Simulation summary

Al8C3Si3 in C2/m | PW91 | N(E) within ~0.4 eV of E_F: 0.247 states/eV per atom
PbCdSSe in P3m1 | PBE | unit cell dimension a: 4.096 Å | c lattice constant: 7.011 Å | calculated density: 7.021 g/cm³ | average nearest-neighbor distance: 2.865 Å
Fe2Ge3 in P-4c2, on the lattice of Ru2Ge3 | TASK | magnetic moment per atom: 0.93 μB/atom
ZrHf3O8 in C222 | SevenNet-l3i5+D3(BJ) (machine-learned potential) (remark: without LO-TO splitting) | ω_max(Γ): 797 cm⁻¹
Eu4ZrZn15 in R-3m | PBE+U | maximum local spin moment: 6.760 μB
TiAl in P-6m2 | PBEsol | N(E) within ~0.2 eV of E_F: 1.252 states/eV per atom | avg. Fermi velocity v_F: 2.952 10⁵ m/s | maximum local spin moment: 0.000 μB
Sr2GaTaO6 in I4/m, +0.5% biaxial strain in the (001) plane | HSE06@PBE | computed lowest direct band-gap energy E_dir: 5.904 eV
fluorite-type PtAl2 in Fm-3m | PBE | calculated density: 7.876 g/cm³ | average nearest-neighbor distance: 2.574 Å | unit cell dimension a: 5.944 Å | mean bond length between the Al site and its 4 nearest neighbours: 2.574 Å; vs expt.: density 7.963 g/cm³ (X-ray), a = 5.912 Å (anti-CaF2 type, powder XRD with LaB6 standard)
EuGa3Al in I4mm | SevenNet-0 (machine-learned potential) | atomic volume: 21.1 Å^3/atom
SnGeSi6O16 in C2, -1% biaxial strain in the (010) plane | rigid-ion Morse (force field) | atomic volume: 14.5 Å^3/atom
TiSnS3Te in P3m1 | LDA (remark: doubtful: it includes the strain energy of another functional's geometry) | E_f: -0.81 eV per atom
Bi2O2Te in I4/mmm | PBEsol | calculated density: 9.627 g/cm³ | average nearest-neighbor distance: 2.552 Å | unit cell dimension a: 3.973 Å | c lattice constant: 12.62 Å | mean bond length between the Te site and its 20 nearest neighbours: 3.647 Å; vs expt.: a = 3.98, c = 12.7 Å (tetragonal layered)